Computed values

Crystal, Space group, lab value, Functional, Result
TaNb4Zn, P4/mmm, -, r2SCAN, real dielectric function ε_1(633 nm) -5.9; imaginary part of the dielectric constant at a wavelength of 633 nm 23
orthorhombic LaScO₂Se, Cmcm, -, r2SCAN, convex hull distance ΔE_hull 95 meV atom⁻¹; E_coh 6.51 eV/atom; mass per unit volume 5.41 g/cm3
tetragonal Ba₅AuIn₄, P4/mmm, -, r2SCAN, real dielectric function ε_1(633 nm) -8.1; imaginary part of the dielectric constant at a wavelength of 633 nm 14
trigonal KBaUBr₆, P-31c, -, r²SCAN+U, occupation n_3p per K atom 6.0; mean energy of the filled potassium 3p states measured from the valence band edge -14.18 eV; occupation n_5p per Ba atom 6.0; mean energy of the filled barium 5p states measured from the valence band edge -13.40 eV; occupation n_6d per U atom 1.7; occupation n_5f per U atom 3.2
C26H34N4, P-1, "volume = 8.30 Å³/atom (173 K, diffraction)", r²SCAN+rVV10, V/N 7.8 Å3/atom
orthorhombic LaTaO₄, -, -, r2SCAN, occupation n_5d per La atom 1.0; mean energy of the filled lanthanum 5d states measured from the valence band edge -2.46 eV; occupation n_4f per La atom 0.2; mean energy of the filled lanthanum 4f states measured from the valence band edge -1.32 eV; occupation n_5d per Ta atom 2.3; mean energy of the filled tantalum 5d states measured from the valence band edge -3.48 eV
rhombohedral Dy₂Cu₁₂Ga₅, R-3m, -, r2SCAN, resistivity–mean free path product along the worst axis 16.6 ×10⁻¹⁶ Ω m²
monoclinic Bi₂Se₃, P2₁/m, -, r²SCAN+rVV10, occupation n_6s per Bi atom 2.0; mean energy of the filled bismuth 6s states measured from the valence band edge -10.12 eV; occupation n_6p per Bi atom 2.3; occupation n_4p per Se atom 4.5; mean energy of the filled selenium 4p states measured from the valence band edge -2.04 eV
tetragonal Mg₂ZnMnO₄, I-42m, -, r²SCAN+U shifted to the HSE06 gap, ordinary refractive index at 589 nm 1.86; index of refraction for c-polarized light (589 nm) 1.85
Nb2V4W3, P-3m1, -, r2SCAN, "ħω_p 6.26 eV; rms electron group velocity at E_F 4.44 ×10⁵ m/s; λ × ρ_0 6.28 ×10⁻¹⁶ Ω m²; ω_p,min 5.99 eV; maximum plasma energy ħω_p 6.39 eV; ρ × λ (best axis) 5.95 ×10⁻¹⁶ Ω m²"
triclinic KAg₂ReBr₈, P-1, -, r²SCAN+rVV10, rhenium electric field gradient (V_zz) -8.48 ×10²¹ V/m²; (V_xx − V_yy)/V_zz at the Re site 0.98; abs(C_Q) for Re 398 MHz; highest pure quadrupole resonance frequency of rhenium 105 MHz
orthorhombic CsBeAsO₄, Pna2₁, -, r2SCAN, abs(C_Q) for Be 0.104 MHz; highest pure quadrupole resonance frequency of beryllium 0.059 MHz; arsenic electric field gradient (V_zz) 1.20 ×10²¹ V/m²; (V_xx − V_yy)/V_zz at the As site 0.24; abs(C_Q) for As 8.99 MHz; highest pure quadrupole resonance frequency of arsenic 4.54 MHz
Sr6N2Po3, I4/mmm, -, r²SCAN+rVV10, Sr–N nearest-neighbor distance 2.35 Å; Sr–Po nearest-neighbor distance 3.45 Å
monoclinic ordered GdAgSe₀.₅S₁.₅, Cm, -, r2SCAN, occupation n_4d per Ag atom 9.8; mean energy of the filled silver 4d states measured from the valence band edge -3.64 eV; occupation n_5d per Gd atom 1.8; occupation n_4f per Gd atom 7.1; mean energy of the filled gadolinium 4f states measured from the valence band edge -5.01 eV; occupation n_4p per Se atom 4.7
tetragonal RhIrIn₄, P4/mmm, -, r2SCAN, DOS(E_F) 0.44 per eV per atom
Sr2Au6Si3, P-62m, -, r2SCAN, real dielectric function ε_1(633 nm) -5.0; imaginary part of the dielectric constant at a wavelength of 633 nm 15
tetragonal CrMn₂GaC, P4/mmm, -, r2SCAN, occupation n_3d per Cr atom 5.2; Cr 3d-band center vs. E_F (occupied states) -1.93 eV; occupation n_3d per Mn atom 5.5; Mn 3d-band center vs. E_F (occupied states) -2.80 eV; occupation n_4s per Ga atom 1.3; Ga 4s-band center vs. E_F (occupied states) -7.20 eV
triclinic CuIn₃Se₅, P1, "CuIn3Se5 (phase not stated): band gap = 1.21 eV (ordered vacancy compound, depends on preparation)", r²SCAN+rVV10, calculated bandgap 0.55 eV
AgInZrSe3, P21/m, -, r²SCAN+rVV10, G-modulus 18.0 GPa; elastic modulus 46.7 GPa; ν 0.30; mass per unit volume 6.13 g/cm3; bulk modulus 37.1 GPa; A^U 1.9
cubic Fr₂KYbI₆, Fm-3m, -, r²SCAN+rVV10, maximum sphere-projected spin moment 0.70 Bohr magnetons
hexagonal Dy₃BeCrS₇, P6₃, -, r2SCAN, Be–S nearest-neighbor distance 2.11 Å; Cr–S nearest-neighbor distance 2.39 Å; Dy–S nearest-neighbor distance 2.66 Å
FeNiRh4Al2, P4/mmm, -, r2SCAN, E_form -0.66 eV/atom
orthorhombic CuMgO₂, Cmme, -, r2SCAN, "m_h* along a 0.62 mₑ; c-axis hole mass m_h,c 1.1 mₑ; hole effective mass along b 26 mₑ"
L10 FePd, P4/mmm, -, r2SCAN, elastic constant C11 313 GPa; elastic constant C12 77.1 GPa; elastic constant C13 140 GPa; elastic constant C33 270 GPa; elastic constant C44 91.2 GPa; elastic constant C66 35.2 GPa